[BEEF-vdW] Sc₅SbSe₄ (space group Immm, no. 71) (remark: doubtful: it includes the strain energy of another functional's geometry): formation enthalpy = -1.40 eV/atom
[r²SCAN] CaPtAs (space group Pmc21): V/N = 21.3 Å3/atom
[GGA-PBEsol] Co2ZrSi2 (space group I4/mmm): K_0 = 200 GPa
[r2SCAN+rVV10] Mn₂GeBr₆ (space group C2/m, no. 12), chromium incorporated on the manganese sublattice, 1 out of 8: lattice parameter a = 16.76 angstrom, lattice constant b = 3.891 angstrom, unit-cell edge length c = 7.774 angstrom, mean dopant–neighbour distance over the 6 closest atoms = 2.680 angstrom, lattice volume change on a per-atom basis = 0.027 %
[GGA-PBEsol] Tl₄ZrTe₄ (space group C2/m, no. 12): formation enthalpy = -0.44 eV/atom
[HSE] MgZrAl, slab model of the (101̄0) surface, slab thickness of about 14 Å, indexed in the ordered cell, Al atoms nearest the surface replaced with Si: calculated band gap E_g = 0.00 eV
[BEEF-vdW] Pt5Ge (space group C2/m), (110) surface, 13.4 Å film: DOS within ~0.2 eV of E_F = 0.867 states/eV per atom
[DFT-LDA] ordered Mg₀.₂Cd₀.₈Se₀.₄Te₀.₆(112̄0) surface (space group R3m, no. 160), t_film = 6.7 Å: CBM depth below vacuum = 3.84 eV
[HSEsol] Rb2TeBr6 (space group I4/m): calculated lowest direct bandgap = 3.002 eV
[PBEsol+D3] Zn₆Se₅Te(101̄0) surface (space group P31m, no. 157), t_film = 18.1 Å: valence band maximum below the vacuum level = 5.56 eV
[GGA-PBEsol] AgBF₅ (space group P4/n, no. 85): V/N = 12.8 Å3/atom; vs lab value: volume 12.86 Å³/atom (diffraction)
[HSE] AgHg2AlS4 (space group I-42m), (100) surface, 11.5 Å film: specific surface energy = 0.34 J/m^2
[GGA-PBEsol] Y₂Ni₆B, slab model of the (111) surface, slab thickness of about 9 Å, indexed in the ordered cell, Y atoms nearest the surface replaced with Dy: calculated band gap E_g = 0.00 eV
[HSE] LN-type ZnTiO₃, vanadium incorporated on the titanium sublattice, 1 out of 8 (remark: doubtful): calculated maximum gap around the Fermi energy = 2.764 eV; vs lab value: undoped ZnTiO3 (R-3): band gap 3.1 eV
[r2SCAN+SOC] ordered In₀.₇₅Al₀.₂₅As₀.₂₅Sb₀.₇₅ (space group P3m1, no. 156): DOS within ~0.4 eV of E_F = 0.042 states/eV per atom
[GGA-PBEsol] Nb₂VCr (space group C2, no. 5): DOS within ~0.4 eV of E_F = 1.128 states/eV per atom, polycrystalline shear modulus in the Voigt-Reuss-Hill approximation = 36.23 GPa, modulus of elasticity (Hill average) = 102.5 GPa, mixing energy relative to V₃Cr and Nb₃Cr in the Immm structure = 31.54 meV/atom, Voigt-Reuss-Hill Poisson ratio ν_VRH = 0.414, polycrystalline longitudinal sound velocity = 5.543 km s⁻¹